Computed values

formula & space group & system & functional & remark & result & lab value \\
\hline
monoclinic InAl$_{3}$AsSb$_{3}$ & Cm & +2% isotropic strain within the (001) plane & SevenNet-0 (machine-learned potential) & without LO-TO splitting & highest optical phonon frequency at Γ 286 cm⁻¹ & - \\
monoclinic PoCl & C2/m & +1.5% isotropic strain within the (001) plane & HSE06+D3(BJ) & - & calculated energy gap 0.97 eV & - \\
monoclinic ZnC$_{2}$N$_{2}$S$_{2}$ & C2/m & - & r2SCAN+rVV10 & - & formation enthalpy -0.02 eV per atom & - \\
tetragonal lithium sodium silver iodide LiNaAg$_{2}$I$_{4}$ & I$\bar{4}$2m & - & r2SCAN+rVV10 & - & mean atomic volume 35.6 Å³/atom & - \\
monoclinic mercury thallium lead chloride HgTl$_{2}$PbCl$_{4}$ & C2/m & - & HSE06 hybrid DFT & - & calculated minimum direct band gap 3.217 eV & - \\
orthorhombic potassium lithium bismuth arsenide K$_{2}$Li$_{4}$BiAs & Pmm2 & - & HSE06 hybrid DFT & - & average distance from Bi to its 6 nearest neighbors 2.822 Å & - \\
ThCr2Si2-type BaZn$_{2}$As$_{2}$ & - & - & HSE06 hybrid DFT & - & calculated minimum direct band gap 0.826 eV & - \\
Ir6Zn3Al2Ga & Immm & +2.4% shear strain between [001] and [010] & HSE06 hybrid DFT & - & calculated energy gap 0.00 eV & - \\
monoclinic Ca$_{4}$Mg$_{2}$SSe$_{5}$ & C2/m & - & r2SCAN meta-GGA & - & average distance from Mg to its 6 nearest neighbors 2.815 Å; average distance from Ca to its 6 nearest neighbors 2.911 Å & - \\
3R-niobium diselenide & R3m & - & HSE06+D3(BJ) & - & mean atomic volume 20.2 Å³/atom & volume = 21.62 Å³/atom (diffraction) \\
monoclinic Sr$_{3}$Ca$_{3}$Pt$_{3}$Ag$_{2}$Au & C2 & +2.4% biaxial strain parallel to (100), zero out-of-plane strain & PET-OMat-S (machine-learned potential) & - & lowest optical-branch frequency at the BZ center (negative for an imaginary mode) 44.10 cm⁻¹ & - \\
triclinic MnSc$_{2}$S$_{2}$Se$_{2}$ & P1 & - & TPSS & - & max. atomic spin moment m$_{s}$ 4.241 Bohr magnetons & - \\
tetragonal intermetallic CuIn$_{5}$ & P4/mmm & - & HSE06 hybrid DFT & without LO-TO splitting & highest optical phonon frequency at Γ 120 cm⁻¹ & - \\
rhombohedral vanadium molybdenum chromium oxide VMo$_{2}$CrO$_{6}$ & R3 & at a pressure of 6 GPa & r2SCAN+rVV10 & - & electronic DOS in a window of about ±0.2 eV centered on the Fermi energy 0.420 states/eV per atom & - \\
Cu2CdSiS2Se2 & Fmm2 & at 2 GPa & DSH & - & calculated energy gap 2.46 eV & - \\
tetragonal Cs$_{2}$KMoBrF$_{5}$ & I4mm & - & DFT (PBEsol) & - & formation enthalpy -2.40 eV per atom & - \\
rhombohedral calcium magnesium telluride CaMgTe$_{2}$ & R$\bar{3}$m & - & DFT (PBEsol) & - & elastic stiffness constant C$_{13}$ 29.77 GPa; elastic stiffness constant C$_{33}$ 77.39 GPa; elastic stiffness constant C$_{44}$ 30.01 GPa; polycrystalline Poisson's ratio ν (Hill average) 0.254; polycrystalline P-wave velocity 4.161 km/s; shear sound speed (polycrystalline) 2.391 km/s & - \\
MgLa2 & Cmcm & +0.5% biaxial strain in the (001) plane & DFT (PBEsol) & without LO-TO splitting & highest optical phonon frequency at Γ 192 cm⁻¹ & - \\
hexagonal intermetallic BaNiZn & P$\bar{6}$m2 & - & SG4 & - & electronic DOS in a window of about ±0.2 eV centered on the Fermi energy 0.507 states/eV per atom; Fermi velocity averaged over the Fermi surface 4.426 10⁵ m/s; ħω_p (directional average) 3.664 eV; intraband plasma energy for polarisation parallel to the basal plane 3.836 eV; bare c-axis plasma frequency ω$_{p}$,c 3.295 eV; orientation-averaged ρλ product 19.43 10⁻¹⁶ Ω m² & - \\
tetragonal intermetallic Nb$_{5}$VSn$_{2}$ & P$\bar{4}$m2 & - & r2SCAN+SOC & - & electronic DOS in a window of about ±0.2 eV centered on the Fermi energy 1.438 states/eV per atom & - \\
tetragonal magnesium cadmium zinc telluride Mg$_{2}$CdZnTe$_{4}$ & P$\bar{4}$m2 & at a pressure of 3 GPa & DFT (PBEsol) & without LO-TO splitting & highest optical phonon frequency at Γ 309 cm⁻¹ & - \\
hexagonal intermetallic CaAu$_{2}$Ga$_{3}$ & P6/mmm & - & r2SCAN meta-GGA & - & mean atomic volume 19.1 Å³/atom & - \\
trigonal magnesium mercury zinc telluride Mg$_{3}$Hg$_{2}$ZnTe$_{6}$ & P3m1 & - & DFT (PBEsol) & - & formation enthalpy -0.51 eV per atom & - \\
orthorhombic Ta2NbWRu2 & Cmmm & at 10 GPa & DFT (PBEsol) & - & lowest optical-branch frequency at the BZ center (negative for an imaginary mode) 108.9 cm⁻¹ & - \\
monoclinic Ca$_{2}$FeCo$_{3}$Si$_{2}$P$_{2}$ & C2 & +1.2% isotropic strain within the (001) plane & optB88-vdW & - & electronic DOS in a window of about ±0.2 eV centered on the Fermi energy 0.503 states/eV per atom; energy relative to the unstrained structure 2.988 meV atom⁻¹; average in-plane stress (σ$_{xx}$ + σ$_{yy}$)/2 (tensile > 0) 2.567 GPa & - \\
tetragonal copper silver silicide Cu$_{5}$AgSi & P4/mmm & - & r2SCAN meta-GGA & - & electronic DOS in a window of about ±0.2 eV centered on the Fermi energy 0.303 states/eV per atom & - \\
monoclinic intermetallic Ti$_{4}$MoWAl$_{6}$ & C2/m & - & WC & doubtful: it includes the strain energy of another functional's geometry & formation energy referenced to the Cmmm phases of Ti$_{2}$MoAl$_{3}$ and Ti$_{2}$WAl$_{3}$ 0.277 meV atom⁻¹ & - \\
PH2F3 & Cmcm & - & r2SCAN+D3(BJ) & doubtful: two programs disagree under rVV10 & mean atomic volume 11.1 Å³/atom & - \\
monoclinic CdMgZnSSe$_{2}$ & Cc & - & DFT (PBEsol) & - & effective mass of electrons 0.14 m_0 & - \\
chalcopyrite magnesium silicon phosphide & - & - & r2SCAN meta-GGA & without LO-TO splitting & highest optical phonon frequency at Γ 481 cm⁻¹ & - \\
tetragonal barium arsenide Ba$_{2}$As & I4/mmm & +3% biaxial strain parallel to (100), zero out-of-plane strain & HSE03 & - & calculated energy gap 0.00 eV & - \\
SOCl2 & P21/m & - & PBEsol+D3 & doubtful: it relaxed to a cell whose proportions differ from the given one's by over 8%; without LO-TO splitting & highest optical phonon frequency at Γ 1183 cm⁻¹ & - \\